Calculated properties

| Crystal | Space group | Case | Method | Remark | Highest zone-center phonon [cm-1] | experiment |
|---|---|---|---|---|---|---|
| Rb3NaAuICl2 | #6 | - | r2SCAN | without LO-TO splitting | 151 | - |
| CdO | R3m | - | PBEsol | without LO-TO splitting | 447 | CdO (rocksalt, Fm-3m): highest zone-centre phonon 262 cm⁻¹ (infrared measurements) |
| Cs2AgPbF6 | #225 | - | SevenNet-l3i5 (machine-learned potential) | without LO-TO splitting | 237 | - |
| Ca3AuN | Pm-3m | - | optB86b-vdW | without LO-TO splitting | 335 | - |
| Mg2SnSiN4 | #121 | under 10 GPa | PBEsol | without LO-TO splitting | 837 | - |
| SrB2PtO6 | #148 | under 2 GPa | PBEsol | without LO-TO splitting | 1275 | - |
| FeNi7 | #225 | - | SevenNet-0 (machine-learned potential) | without LO-TO splitting | 327 | - |
| ZnCd4S2Se3 | #160 | - | r2SCAN | without LO-TO splitting | 295 | - |
| GeSe2 | #205 | at the lattice parameters of PbSe2 | r2SCAN | without LO-TO splitting | 249 | - |
| SrMnF6 | R-3m | - | HSE06 | without LO-TO splitting | 635 | - |
| KNaZnO2 | C2/c | - | SevenNet-0 (machine-learned potential) | without LO-TO splitting | 504 | - |
| CdHg2ZnS4 | #8 | uniaxially strained by -0.5% along [100] | Stillinger-Weber (force field) | without LO-TO splitting | 425 | - |
| RhSn2 | #140 | - | HSE12s | without LO-TO splitting | 237 | - |
| K2TeBr4I2 | I4/m | +3% biaxial strain in the (001) plane | PBEsol | without LO-TO splitting | 181 | - |
| ordered Sn0.5Ge0.5Se2 | #5 | -3% [100] uniaxial strain, lateral dimensions fixed | r2SCAN | without LO-TO splitting | 286 | - |
| CsSnCl3 | I4/mcm | on the lattice of CsSnBr3 | LDA | without LO-TO splitting | 208 | - |
| LaEuPo2 | #123 | sheared by +1.5% between the [001] and [100] axes | r2SCAN | without LO-TO splitting | 123 | - |
| Hf2CSe | P63/mmc | - | SevenNet-0 (machine-learned potential) | without LO-TO splitting | 436 | - |
| Ca3Zn | #221 | at the lattice parameters of Ca3Mg | HSE06 | without LO-TO splitting | 188 | - |
| ferroelectric LiNbO3 | R3c | +2% biaxial strain in the (0001) plane, other dimensions held | r2SCAN | without LO-TO splitting | 878 | unstrained LiNbO3 (R-3): highest zone-centre phonon 738 cm⁻¹ (powder, Raman scattering) |
| Ti2NiAl3 | #166 | - | PET-OMat-S (machine-learned potential) | without LO-TO splitting | 521 | - |
| zincblende ZnO | - | - | vdW-DF2 | without LO-TO splitting | 343 | ZnO (P63mc): highest zone-centre phonon 552 cm⁻¹ (the silent B1 mode, at 10 K, by inelastic neutron scattering, on a single crystal) |
| Al3InSe4 | Pm-3m | +1.6% uniaxial strain along [110], other dimensions held | PBEsol | without LO-TO splitting | 185 | - |
| O | #136 | under 3 GPa | rVV10 | without LO-TO splitting | 1542 | - |
| Hf2GaC | #194 | - | SevenNet-0 (machine-learned potential) | without LO-TO splitting | 523 | - |
| MnFe2Co | #139 | - | MACE-MPA-0 (machine-learned potential) | without LO-TO splitting | 207 | - |
| VPt | P4/mmm | +3% biaxial strain in the (100) plane | HSE06 | without LO-TO splitting | 201 | - |
| Y3GaO6 | Cmc21 | at 4 GPa | PBEsol | without LO-TO splitting | 672 | - |
| Sc2TiO5 | Cmc21 | - | r2SCAN | without LO-TO splitting | 927 | - |
| In2GaSb3 | #156 | - | MACE-MPA-0 (machine-learned potential) | without LO-TO splitting | 193 | - |
| Mo2In3Sb | #42 | - | PET-OMat-S (machine-learned potential) | without LO-TO splitting | 212 | - |
| delafossite ScCuO2 | #166 | - | r2SCAN | without LO-TO splitting | 700 | - |